Simulation summary

GdCdGa (P63/mmc) (on the lattice of GdZnGa) was studied in DFT (PBEsol), where its calculated Eg equals 0.0 eV.
C12H7NO3 (P-1) (at 1 GPa) was studied in rVV10, where its volume equals 9 A^3/atom. Measurements on C12H7NO3 (P-1) at ambient pressure find a volume of 10.20 Å³/atom (293 K, diffraction).
Within HSE06+BSE, cubic BiRhSe (P2₁3, no. 198) is found to have a median photon energy hν for optical transitions of 2.229 eV.
Within r2SCAN meta-GGA, orthorhombic O₃SnSr (Imma, no. 74) (at 2.5 GPa) is found to have a volume of 13 A^3/atom. When O3SnSr (Pnma) at ambient pressure is measured, the volume is 13.13 Å³/atom (diffraction).
Within HSE06 hybrid DFT, NaLi2Rh3S6 (R-3) (+0.8% uniaxial strain along [0001]) is found to have an average lateral strain of -0.134 %.
Ge3SnSe2Te2 (P4mm) was studied in r2SCAN meta-GGA, where its electron effective mass equals 0.21 mₑ.
Within r²SCAN+D3(BJ), Aurivillius-phase BaBi₂Nb₂O₉ is found to have a ΔEf of -2.5 eV per atom.
monoclinic ReSe₄V (Cm, no. 8) (at 4 GPa) was studied in r²SCAN+rVV10, where its volume equals 19 A^3/atom.
Within HSE06 hybrid DFT, Sr2AlNbO6 (Fm-3m) (+3% biaxial strain in the (001) plane) (remark: doubtful) is found to have a hole effective mass (harmonic mean over directions) of 1.171 mₑ.
Within rev-vdW-DF2, ZrSnSSe3 (Cm) (-0.8% biaxial strain in the (100) plane) is found to have an electronic DOS in a window of about ±0.2 eV centered on the Fermi energy of 0.267 states/eV per atom, a strain energy per atom of 0.878 meV per atom and an average in-plane normal stress (+ tensile, − compressive) of -0.797 GPa.
trigonal MoN₂Ta₃ (P3m1, no. 156) (-1.5% biaxial strain in the (0001) plane) was studied in r2SCAN meta-GGA, where its unit-cell parameter a equals 3.022 Å, its c-axis length equals 9.821 Å, its density equals 14.25 g/cm³, its mean nearest-neighbour (NN) spacing equals 2.154 Å, its shortest Mo–neighbor distance in the first coordination shell equals 2.138 Å and its distance from Mo to its farthest first-shell neighbor equals 2.138 Å.
Within DFT (PBEsol), Ba2NiPtS6 (P3m1) is found to have an electronic DOS in a window of about ±0.2 eV centered on the Fermi energy of 0.134 states/eV per atom.
tetragonal Hf₈PdRu₃ (P4/mmm, no. 123) was studied in PBEsol+DMFT, where its maximum long-time d-shell magnetic moment in the paramagnetic phase equals 0.091 Bohr magnetons, its largest instantaneous d-electron local moment equals 1.458 Bohr magnetons and its quasiparticle mass enhancement 1/Z equals 1.032.
willemite-II Si3N4 (I-43d) (+1% biaxial strain in the (001) plane) was studied in DFT (PBEsol), where its density equals 3.430 g/cm³, its mean nearest-neighbour (NN) spacing equals 1.752 Å, its shortest Si–neighbor distance in the first coordination shell equals 1.752 Å, its distance from Si to its farthest first-shell neighbor equals 1.755 Å and its εzz (z normal to the (001) plane) equals -1.077 %. Experimentally, unstrained Si3N4 (hexagonal) has a density of 3.17 g/cm³.
cubic CrHf₂Mn (Fm3̄m, no. 225) was studied in SevenNet-l3i5 (machine-learned potential), where its ΔEf equals 0.0 eV per atom.
Within PET-MAD-S 1.6+D3(BJ) (machine-learned potential), rhombohedral ClCsF₆ (R3̄, no. 148) (remark: without LO-TO splitting) is found to have a highest phonon wavenumber at q = 0 (without LO–TO splitting) of 576 1/cm.